First-principles data

[LAK] MoAg (Cmmm), +2% uniaxial strain along [001]: density of states within about 0.2 eV of the Fermi level = 0.747 states/eV per atom, energy relative to the unstrained cell = 2.046 meV/atom, uniaxial stress, positive in tension = 1.801 GPa
[PBE+D3] CsH2AsO4 (CDA) (P21): computed band gap = 3.9 eV
[PBEsol] MgCo2O3 (P3m1), at 16 GPa: net moment = 0.8 μB/atom
[revPBE+D3(BJ)] copper indium gallium selenide Cu3In2GaSe6 (P-4m2), (001) in-plane biaxial strain of -1%: energy relative to the unstrained cell = 1.211 meV/atom, mean in-plane stress, positive in tension = -0.696 GPa
[PBEsol] GaBP2 (P-4m2): shear modulus (Hill average) = 83.95 GPa, Young's modulus (Hill average) = 203.2 GPa, elastic constant C11 = 233.7 GPa, elastic constant C12 = 34.89 GPa, elastic constant C13 = 72.37 GPa
[PBE] titanium vanadium oxide TiVO4 (I-4m2): density of states within about 0.2 eV of the Fermi level = 0.501 states/eV per atom, spin polarisation near the Fermi level = 94.98 %, largest spin moment on one atom = 1.081 μB
[rev-vdW-DF2] MoSeTe (Pm): lattice constant a = 5.910 Å, lattice constant b = 3.417 Å, lattice constant c = 13.67 Å, density = 7.279 g/cm³, mean distance to the nearest neighbour = 2.605 Å, β of the conventional cell = 90.00 °
[PBEsol] rock-salt chromium mononitride (remark: not the ground state): density of states within about 0.2 eV of the Fermi level = 1.162 states/eV per atom, mean Fermi velocity = 2.500 10⁵ m/s, spin polarisation near the Fermi level = 55.76 %, shear modulus (Hill average) = 97.51 GPa, Young's modulus (Hill average) = 251.8 GPa, elastic constant C11 = 432.3 GPa; vs measured: Young's modulus = 400 GPa (B1-NaCl); CrN (Fm-3m): C11 = 540 GPa (film, X-ray diffraction strain analysis of a polycrystalline coating)
[r2SCAN] Ti4CN3 (C2/m), +2.25% biaxial strain in the (001) plane, other dimensions held: mean distance to the nearest neighbour = 2.134 Å, shortest distance from C to its first shell of neighbours = 2.125 Å, longest distance from C to its first shell of neighbours = 2.157 Å
[PBEsol] Zn5S2Se2Te (R3m): energy of formation = -0.6 eV/atom
[GW (G₀W₀@PBE)] rosiaite-type calcium metaantimonate, +2.25% uniaxial deformation along [1-100]: computed band gap = 4.7 eV; vs measured: unstrained CaSb2O6 (layered structure, P-31m): band gap = 3.6 eV
[MEAM (force field)] bcc chromium metal: volume = 12 Å³/atom; vs measured: volume = 11.99 Å³/atom (diffraction)
[TPSS] titanium tantalum niobium carbide TiTaNbC3 (P-3m1), P-3m1 ordering, 33% unlike pairs: density of states within about 0.4 eV of the Fermi level = 0.317 states/eV per atom
[PBE] cubic strontium titanium oxide, -2.4% uniaxial deformation along [110] (remark: doubtful): hole mass (harmonic mean over directions) = 1.196 m_e
[MACE-MPA-0 (machine-learned potential)] cadmium mercury selenide CdHgSe2 (P4/mmm): volume = 24 Å³/atom
[optB88-vdW] hcp elemental silver (P63/mmc), (10-10) in-plane biaxial strain of +1.2% (remark: doubtful): energy relative to the unstrained cell = 2.665 meV/atom